CsF2 (space group I4/mmm, No. 139), +5.4% shear strain between [110] and [001] by DFT-r2SCAN → electronic density of states near the Fermi level (within about 0.2 eV) 0.599 states/eV per atom, mean Fermi speed 3.894 10⁵ m/s, elastic strain energy 1.790 meV atom⁻¹, shear stress τ 0.493 GPa
Cs6OTe2 (space group P-3m1, No. 164) by r2SCAN+D3(BJ)-ATM → formation enthalpy -1.3 eV atom⁻¹
In2B3N5 (space group I-4m2), at 2 GPa by PET-OMat-S (machine-learned potential) (remark: without LO-TO splitting) → highest optical phonon frequency at Γ 1027 cm^-1
Cd4Se3Te (space group Pmmm) by PET-MAD-S 1.6 (machine-learned potential) → formation enthalpy -0.6 eV atom⁻¹
W3RuN4 (space group P3m1, No. 156) by DFT-PBEsol → average volume per atom 11 Å3/atom
Zr2AgIn (space group P4/mmm) by WC → calculated E_gap 0.0 eV
K4IClBr2 (space group I-4), +2.25% biaxial strain in the (001) plane by DFT-PBEsol (remark: doubtful) → unit cell dimension c 13.46 Å
Ti3ZnAlIn (space group I4/mmm, No. 139) by DFT (LDA) (remark: doubtful: it includes the strain energy of another functional's geometry) → enthalpy of mixing ΔH_mix from the P4/mmm end members Ti3ZnAl2 and Ti3ZnIn2 7.911 meV atom⁻¹
KLi5H4At2 (space group C222, No. 21) by DFT-PBEsol → formation enthalpy -0.6 eV atom⁻¹
wolframite-type NiMoO4 (space group P2/c), -2.4% uniaxial strain along [100] by DFT-r2SCAN (remark: not the ground state; without LO-TO splitting) → highest optical phonon frequency at Γ 847 cm^-1; vs expt.: unstrained NiMoO4 (P2/c): highest zone-centre phonon = 852 cm⁻¹ (polycrystal, 295 K, Raman spectroscopy)
B3AlP2Sb2 (space group P3m1, No. 156) by MS-PBEl → formation enthalpy 0.1 eV atom⁻¹
BaBeSbH (space group P3m1) by DFT (LDA) → calculated E_gap 1.4 eV
ordered Si0.5Ge0.125Sn0.375 (space group P2, No. 3), -1.2% uniaxial strain along [001] by DFT-HSE06 → average volume per atom 25 Å3/atom
Rb2AuBi (space group Cmcm) by DFT-r2SCAN → wavenumber of the lowest-lying optical phonon at the Brillouin zone centre (negative if imaginary) 24.62 cm^-1
β-SrGeP2O8 by MACE-MPA-0 (machine-learned potential) → formation enthalpy -2.5 eV atom⁻¹
RhAl (space group P4mm, No. 99) by HSEsol+SOC → electronic density of states near the Fermi level (within about 0.2 eV) 0.419 states/eV per atom